Computed values

We ran r2SCAN on ThCr2Si2-type BaPd2As2 (I4/mmm) and found that its volume is 21.4 Å³ per atom.

We ran PET-OMAD-S+D3(BJ) (machine-learned potential) on Cd4 S7 Zn3 (Imm2) and found that its bulk modulus is 70 GPa.

We ran PET-OMAD-S (machine-learned potential) on SiO2 (Cc) (-3% uniaxial strain along [100]) and found that its volume is 15.3 Å³ per atom. Experimentally, unstrained SiO2 (Cc) has a volume of 14.74 Å³/atom (diffraction).

We ran PBEsol on Co1 Fe1 Mn1 Ni5 (Pmm2) (+3.6% biaxial strain in the (001) plane, other dimensions held) and found that its density of states within about 0.2 eV of the Fermi level is 0.792 states/eV per atom, its spin polarisation near the Fermi level is -31.53 %, its largest spin moment on one atom is 3.291 μB, its energy relative to the unstrained cell is 35.75 meV/atom and its mean in-plane stress, positive in tension is 13.57 GPa.

We ran rev-vdW-DF2 on P4S5 (P21/m) (remark: doubtful) and found that its mean electron mass is 0.80 electron masses.

We ran PBE on Nb1 O5 Ta1 (P2/m) and found that its calculated band gap is 1.77 eV.

We ran PBEsol on ordered Sn0.5Si0.25Ge0.25O2 (Pmmm) and found that its mean electron mass is 0.22 electron masses.

When B2 TiAu (Pm-3m) is calculated with PBEsol, the density is 12.11 g/cm³, the mean distance to the nearest neighbour is 2.794 Å, the lattice constant a is 3.226 Å and the mean distance from the Au site to its 8 nearest neighbours is 2.794 Å. In experiments on TiAu (Pm-3m), a = 3.254 Å (diffraction).

We ran LDA on a nanosheet of TlI (thallium(I) iodide) (+6% biaxial strain in its plane) and found that its calculated band gap is 2.59 eV.

When ordered In0.5Al0.5N (P3m1) is calculated with LDA, the volume is 12.6 Å³ per atom.

When Bi4NO4Br (C2/m) (-4.5% uniaxial strain along [010]) is calculated with HSE06@PBE, the calculated smallest direct gap is 1.458 eV.

We ran PBEsol on cinnabar-phase mercury selenide and found that its volume is 23.1 Å³ per atom. Experimentally, HgSe (F-43m) has a volume of 28.07 Å³/atom (diffraction).

When a nanosheet of Pt2 Te6 W1 is calculated with PBE (remark: doubtful), the work function is 3.86 eV.

When Al1 Ga2 Sb3 (Imm2) is calculated with SevenNet-l3i5 (machine-learned potential), the shear modulus (Hill average) is 17.17 GPa and the Young's modulus (Hill average) is 43.71 GPa.

We ran revTPSS on Na7 Pt4 Sb1 (R3) and found that its density of states within about 0.4 eV of the Fermi level is 0.326 states/eV per atom.

When ordered Hf0.25Zr0.25Ti0.5Se2 (C222) is calculated with PBEsol, the volume is 23.3 Å³ per atom.